Simulation summary

PET-MAD-S 1.6 (machine-learned potential) gives KBiZr2O6 in Fm-3m a volume of 14.1 A^3/atom.
In experiments on GaP (F-43m), the volume is 20.24 Å³/atom (diffraction). PBEsol predicts that GaP in R-3m has a volume of 20.2 A^3/atom.
rev-vdW-DF2 predicts that trigonal Si6O in P-31m, #162 has a volume of 14.1 A^3/atom.
In experiments on ZnTe (F-43m), the volume is 28.22 Å³/atom (diffraction). PBE+D3(BJ) predicts that rhombohedral ZnTe in R3m, #160 has a volume of 28.2 A^3/atom.
PET-MAD-S 1.6 (machine-learned potential) gives cubic perovskite KSnI3 (8 GPa) a volume of 36.3 A^3/atom.
PBEsol gives orthorhombic Ru2GeSi in Pmn21, #31 a volume of 13.9 A^3/atom.
PET-OMat-S (machine-learned potential) gives orthorhombic AuGa3 in Amm2, #38 (+3% (001) biaxial strain) a volume of 19.3 A^3/atom.
CHGNet 0.3.0 (machine-learned potential) predicts that Ag2Co2AlGaO6 in Pmm2 (+1.2% biaxial strain in the (001) plane) (remark: not the ground state; doubtful: it relaxed to a cell whose proportions differ from the given one's by over 8%) has a volume of 12.2 A^3/atom.
Measurements on unstrained Ga2O3 (C2/m) find a volume of 10.44 Å³/atom (273 K, diffraction). LDA gives α-Ga2O3 in R-3c, #167 (uniaxial strain ε = -1% along [0001]) a volume of 9.5 A^3/atom.
PET-OMAD-S (machine-learned potential) predicts that LiNbO3-type ZnTiO3 in R3c, #161 (uniaxial strain ε = +1% along [1-100]) has a volume of 10.2 A^3/atom.
PBE predicts that HfMoN2 in P-3m1 (+1.6% biaxial strain in the (10-10) plane) has a volume of 11.3 A^3/atom.
MACE-MPA-0 (machine-learned potential) gives trigonal Zn3CS in P3m1, #156 a volume of 15.0 A^3/atom.
LDA gives tetragonal LiBe2SiGe in P4/nmm, #129 (-0.5% (001) biaxial strain) a volume of 13.4 A^3/atom.
PBEsol predicts that monoclinic LaBi3O8 in Cm, #8 (+3% (100) biaxial strain) has a volume of 15.4 A^3/atom.
PBEsol predicts that tetragonal TaSbO5 in I4mm, #107 has a volume of 18.5 A^3/atom.
PBE predicts that rhombohedral TiTa2NbN4 in R3m, #160 (4 GPa) has a volume of 10.4 A^3/atom.
PET-OMat-S (machine-learned potential) predicts that monoclinic Cu2PbZrSe4 in Pm, #6 has a volume of 23.2 A^3/atom.
SevenNet-0 (machine-learned potential) predicts that Ag3Zn3InSn in Pm has a volume of 19.5 A^3/atom.
PBE+D3(BJ) predicts that Mo2SSe2Te in P3m1 (-2.25% uniaxial strain along [0001]) has a volume of 19.6 A^3/atom.
SevenNet-l3i5 (machine-learned potential) predicts that tetragonal SmPtSi3 in I4mm, #107 (-0.5% (001) biaxial strain) has a volume of 17.9 A^3/atom.
PBE+D3(BJ) gives orthorhombic NbW2MoS8 in Pmm2, #25 (+3% (010) biaxial strain) a volume of 18.5 A^3/atom.
PBEsol predicts that PbHgSeTe in P4/mmm (at 4 GPa) has a volume of 26.5 A^3/atom.
PBEsol gives trigonal Cs5RbBr6 in P-3m1, #164 a volume of 45.4 A^3/atom.
MACE-MPA-0 (machine-learned potential) predicts that hexagonal Be2TaVGa2 in P-6m2, #187 has a volume of 12.7 A^3/atom.
PBEsol gives trigonal MgCdTe2 in P3m1, #156 (2 GPa) a volume of 32.3 A^3/atom.
PBEsol gives trigonal In2NSb in P3m1, #156 a volume of 23.4 A^3/atom.
When InN (P63mc) is measured, the volume is 15.39 Å³/atom (diffraction). PBE predicts that wurtzite InN in P63mc has a volume of 16.1 A^3/atom.
As measured, unstrained NaGa4 (I4/mmm) has a volume of 19.96 Å³/atom (diffraction). PBE gives tetragonal NaGa4 in I4/mmm, #139 (-2.4% (001) biaxial strain) a volume of 20.3 A^3/atom.
PBEsol predicts that tetragonal Ta3W3N4 in P4mm, #99 (uniaxial strain ε = -1% along [110]) has a volume of 11.4 A^3/atom.
PBE gives rhombohedral Pb2ZrTiO6 in R3m, #160 a volume of 13.9 A^3/atom.
PBE predicts that rhombohedral RhCo in R-3m, #166 has a volume of 12.8 A^3/atom.
PBEsol+D3(BJ) gives rhombohedral K2ClBr in R-3m, #166 a volume of 30.7 A^3/atom.